- PbC (P-6m2, hexagonal): DFT-LDA V/N 16 Å³ per atom
- Ta2Nb2CN3 (Cm), -1.5% uniaxial strain along [100]: GGA-PBE V/N 11 Å³ per atom
- TiNbSr2O6 (P4/mmm, tetragonal), -1.6% uniaxial deformation along [001]: GGA-PBE V/N 13 Å³ per atom
- TlMo6Te8 (R-3, rhombohedral): vdW-DF-cx V/N 26 Å³ per atom
- zinc-blende ZnS, -0.5% (111) biaxial strain: MS2 V/N 19 Å³ per atom; vs observed: unstrained ZnS (F-43m): volume 20.51 Å³/atom (diffraction)
- Pt7TiSi5Ge3 (Pm, monoclinic): GGA-PBEsol V/N 15 Å³ per atom
- CuLiS (P4_2/mmc, tetragonal): PET-OMat-S (machine-learned potential) V/N 14 Å³ per atom
- SnAuLi2 (F-43m, cubic): rev-vdW-DF2 V/N 18 Å³ per atom; vs observed: volume 16.68 Å³/atom (diffraction)
- ZnPbSSe (R3m): GGA-PBE V/N 27 Å³ per atom
- ZnCdSe2 (P6_3mc, hexagonal), -1.5% (0001) biaxial strain: Stillinger-Weber (force field) V/N 25 Å³ per atom
- MgMnO3 (I4/mcm): GGA-PBEsol V/N 9 Å³ per atom
- AlNiCoNb (P4mm, tetragonal): PET-OMat-S (machine-learned potential) V/N 13 Å³ per atom
- Mo (Im-3m), at 5 GPa: MEAM (force field) V/N 15 Å³ per atom; vs observed: Mo (Im-3m) at ambient pressure: volume 15.57 Å³/atom (diffraction)
- Hg3Cd5Te8 (Pm, monoclinic), Pm configuration, 54% heteroatomic pairs: PET-OMat-S (machine-learned potential) V/N 37 Å³ per atom
- Fe3Co4Ni2Si3 (P-3m1), -1% biaxial strain in the (0001) plane: MACE-MPA-0 (machine-learned potential) V/N 11 Å³ per atom
- TaNbO5 (P21/m): PET-MAD-S 1.6 (machine-learned potential) V/N 14 Å³ per atom